First-principles data

Task: estimate the non-SCC DFTB (tight binding) result for 3C-SiC (F-43m, #216) (-1.5% uniaxial strain along [001], other dimensions held) (remark: without LO-TO splitting).
Answer: highest-frequency Γ mode without LO–TO splitting 807 cm^-1
In experiments on unstrained SiC (3C (zinc blende), F-43m), the highest zone-centre phonon is 797.5 cm⁻¹ (292 K, FTIR reflectance).

Task: estimate the PBE+D3(BJ) result for rock salt GeC (remark: doubtful).
Answer: ΔHf 1.1 eV atom⁻¹

Q: What does GGA-PBE give for tetragonal SnHf2SiO8 (I-4m2, #119) (-2.4% uniaxial strain along [110])?
A: The lattice constant a is 6.741 Å, the c lattice constant is 6.443 Å, the calculated density is 7.173 g/cm^3, the average nearest-neighbor distance is 1.850 Å, the d_min(Si–first shell) is 1.658 Å and the maximum distance from Si to its first-shell neighbors is 1.658 Å.

Task: estimate the r2SCAN meta-GGA result for monoclinic Hg2Zn2Se3Te (Pm, #6) (-1.2% uniaxial strain along [100]).
Answer: strain energy 0.931 meV atom⁻¹ and tension-positive uniaxial stress -0.887 GPa

Q: What does GGA-PBEsol give for In4Ga2P3As3 (Cm) (+3.6% shear strain between [001] and [010])?
A: The strain energy is 2.282 meV atom⁻¹ and the shear stress is 0.817 GPa.

Q: What does GGA-PBE give for MgZn3O4 (Cm)?
A: The hole effective mass (harmonic mean over directions) is 0.700 m_e.

Task: estimate the GGA-PBEsol result for hexagonal Na3Cl2Br (P-6m2, #187) (-3% biaxial strain in the (0001) plane).
Answer: static dielectric constant κ 6

Q: What does r2SCAN meta-GGA give for AlBNP (R3m)?
A: The atomic volume is 11 Å³ per atom.

Task: estimate the SevenNet-0+D3(BJ) (machine-learned potential) result for gamma-GaSe (R3m) (+1% biaxial strain in the (0001) plane).
Answer: atomic volume 25 Å³ per atom
Experimentally, unstrained GaSe (P63/mmc) has a volume of 24.13 Å³/atom (diffraction).

Task: estimate the PBE+D3(BJ) result for trigonal Mo2WTaSe8 (P3m1, #156).
Answer: ΔHf -0.7 eV atom⁻¹

Task: estimate the PET-OMat-S (machine-learned potential) result for LaBi2RuO6 (R3).
Answer: atomic volume 15 Å³ per atom

Q: What does GGA-PBEsol give for stannite-type SnCdCu2S4?
A: The calculated density is 4.865 g/cm^3, the average nearest-neighbor distance is 2.335 Å, the lattice constant a is 5.537 Å, the c lattice constant is 10.83 Å and the ⟨d⟩ from the Cd site to its 4 NNs is 2.528 Å.
In experiments on it, the density is 4.766 g/cm³ (tetragonal, X-ray density) and a = 5.592 Å (tetragonal).